Simulation summary

formula & symmetry & case & method & volume [Å³/atom] & lab value \\
\hline
LaSmSiO$_{5}$ & C2/c & - & r²SCAN+rVV10 & 14.5 & - \\
monoclinic CoFeGe₂ & C2/m & - & DFT-r2SCAN & 13.5 & - \\
CuNiFeS4 & Imma & - & r²SCAN+rVV10 & 16.1 & - \\
BaPtI6 & R-3 & no spin & DFT-r2SCAN & 40.8 & - \\
KLiMn$_{5}$Cu$_{2}$As$_{5}$ & P$\bar{4}$m2 & - & DFT-r2SCAN & 19.0 & - \\
AlV$_{2}$O$_{4}$ & Imma & - & r²SCAN+U & 10.3 & AlV2O4 (Fd-3m): volume 9.82 Å³/atom (diffraction) \\
Bi2Zn2Mn3In4Te8 & Pmm2 & - & r²SCAN+rVV10 & 33.2 & - \\
Cu4AuPO4 & P-1 & - & r²SCAN+rVV10 & 12.1 & - \\
Al3CO2 & P3 & - & r²SCAN+rVV10 & 10.3 & - \\
Si$_{3}$S$_{4}$ & I$\bar{4}$ & - & r²SCAN+rVV10 & 21.9 & - \\
BaYAuTeSe2 & Cmcm & - & r²SCAN+rVV10 & 28.8 & - \\
Ca$_{3}$La$_{2}$Fe$_{2}$Nb$_{2}$As$_{2}$N$_{6}$S & I4/mmm & - & DFT-PBEsol & 15.8 & - \\
Li$_{8}$V$_{5}$S$_{14}$ & P2$_{1}$/m & - & DFT-r2SCAN & 16.3 & - \\
MgCd$_{2}$FeSn$_{2}$O$_{8}$ & Pmc2$_{1}$ & - & r²SCAN+U & 11.6 & - \\
Mn2Sc2Se5 & C2/m & - & r²SCAN+rVV10 & 22.1 & - \\
BaV$_{2}$F$_{12}$ & Fd$\bar{3}$ & - & r²SCAN0 & 35.2 & - \\